DFT (LDA) run on VS2 (P-3m1) finished: volume = 15.4 Å³/atom
PBE+rVV10L run on 3R-MoSSe finished: volume = 19.4 Å³/atom
MACE-MPA-0 (machine-learned potential) run on AgTl3 (Fm-3m) finished: volume = 27.8 Å³/atom
DFT-PBE run on ordered Al0.75Ga0.25Sb (P-43m) finished: volume = 30.0 Å³/atom
DFT (LDA) run on monteponite (CdO) finished: volume = 12.7 Å³/atom; vs measured: volume = 12.94 Å³/atom (diffraction)
DFT (r2SCAN) run on SnGeSb2Te5 (Cm) finished: volume = 33.0 Å³/atom
DFT (r2SCAN) run on Ta5NbC2N (P1) finished: volume = 13.6 Å³/atom
DFT-PBE run on CaPbSnHfO6 (Pmm2) finished: volume = 14.1 Å³/atom
DFT-PBEsol run on InAgSTe (R3m) finished: volume = 22.6 Å³/atom
DFT-PBEsol run on ZnCdMgO3 (Cm) finished: volume = 13.1 Å³/atom
PET-OMAD-S (machine-learned potential) run on ordered BaI1.75Cl0.25 (Pm) finished: volume = 39.0 Å³/atom
DFT-PBE run on AlBa2Sb (Amm2) finished: volume = 37.9 Å³/atom
DFT (LDA) run on Co3PtSi4 (R3) finished: volume = 11.3 Å³/atom
DFT-PBE run on Ru5CoLu2B4 (Cmmm) finished: volume = 12.7 Å³/atom
PET-OMat-S+D3(BJ) (machine-learned potential) run on HfZrO4 (C2/m) finished: volume = 13.8 Å³/atom
DFT-PBE run on Cs5Sr2Sb3 (I4/mmm) finished: volume = 50.2 Å³/atom
DFT (r2SCAN) run on ZrFeBiPbO6 (Imm2) finished: volume = 14.2 Å³/atom
DFT-PBEsol run on orthorhombic VInO4 finished: volume = 13.6 Å³/atom; vs measured: volume = 13.53 Å³/atom (diffraction)
PET-MAD-S 1.6 (machine-learned potential) run on NaGaS2 (I-42d) finished: volume = 22.8 Å³/atom
PET-MAD-S 1.6 (machine-learned potential) run on Ba4RbCs3I12 (Pm) finished: volume = 49.6 Å³/atom
PET-OMAD-S (machine-learned potential) run on Nb2C (Pnma) finished: volume = 13.8 Å³/atom
r²SCAN+rVV10 run on CrSiTe3 (R-3) finished: volume = 27.9 Å³/atom
DFT-PBEsol run on Si2CGe (R3m) finished: volume = 15.8 Å³/atom
DFT-PBE run on TiZnCu2Se4 (C2) finished: volume = 22.9 Å³/atom